DFT results

PtNi2Ga [I-4m2]
functional: MACE-MPA-0 (machine-learned potential)
C44: 83.56 GPa
Poisson's ratio from the Hill-averaged bulk and shear moduli: 0.355
polycrystalline longitudinal sound velocity: 4.669 km s⁻¹
v_t (polycrystal): 2.213 km s⁻¹
Θ_D (elastic): 316.9 K

Cd2Y6Ga3Si [I4mm]
functional: LDA
ΔE_f: -0.57 eV per atom

trigonal Ca₃STe₂ [P3̄m1, trigonal]
functional: PBEsol
C33: 76.08 GPa
C44: 37.49 GPa
Poisson's ratio from the Hill-averaged bulk and shear moduli: 0.237
polycrystalline longitudinal sound velocity: 4.601 km s⁻¹
v_t (polycrystal): 2.701 km s⁻¹
Θ_D (elastic): 293.6 K

orthorhombic Ta₂VCo [Immm, orthorhombic]
functional: r2SCAN
remark: doubtful
DOS near E_F (about ±0.4 eV): 0.715 states/eV per atom
near-E_F spin polarization: 54.37 %
ω_max(Γ) of the simulation cell: 279.7 cm⁻¹
highest spin magnetic moment among all atomic sites: 1.314 Bohr magnetons

tetragonal PdCu₂Ga [P4/mmm, tetragonal]
functional: PBEsol
DOS near E_F (about ±0.2 eV): 0.438 states/eV per atom
average v_F: 6.263 10⁵ m/s
modulus of rigidity (Hill average): 52.02 GPa
E_VRH: 141.3 GPa
C11: 206.9 GPa
C12: 156.7 GPa

ZrTiCSe [P-6m2]
functional: MACE-MPA-0 (machine-learned potential)
remark: without LO-TO splitting
ω_max(Γ): 444 cm⁻¹

beta-zirconium monosilicide [Cmcm, orthorhombic]
functional: rev-vdW-DF2
DOS near E_F (about ±0.2 eV): 0.283 states/eV per atom

B1 strontium monoxide, [110] axis strained uniaxially by +0.5%
functional: PBEsol
remark: without LO-TO splitting
ω_max(Γ): 207 cm⁻¹
observed: unstrained SrO (Fm-3m): highest zone-centre phonon 224 cm⁻¹

orthorhombic Mn₂SnTe₄ [Cmmm, orthorhombic]
functional: PBEsol
remark: not the ground state; without LO-TO splitting
ω_max(Γ): 171 cm⁻¹

orthorhombic Rh₄Ni [Immm, orthorhombic]
functional: rVV10
remark: doubtful: it includes the strain energy of another functional's geometry
ΔE_f: 0.06 eV per atom

rhombohedral Al₂B [R3̄m, rhombohedral]
functional: r²SCAN+D3(BJ)
product of resistivity and electron mean free path along the c direction: 7.356 10⁻¹⁶ Ω m²

trigonal Hf₂TiS₆ [P3̄m1, trigonal]
functional: HSE06+D3
calculated direct gap E_g,dir: 1.403 eV

hexagonal RbZnAs [P6̄m2, hexagonal]
functional: HSE06
calculated energy gap: 1.00 eV

monoclinic K₂HSCl [P2₁/m, monoclinic], fixed K₂HSBr cell
functional: HSE06
calculated direct gap E_g,dir: 4.487 eV

trigonal K₃LuTa₂O₈ [P3̄m1, trigonal]
functional: PBEsol
remark: doubtful
m_h* (harmonic average over directions): 3.711 m0

monoclinic Ca₅NbO₆ [C2/m, monoclinic]
functional: PET-OMat-S (machine-learned potential)
lowest zone-center optical phonon frequency (negative if imaginary): 153.3 cm⁻¹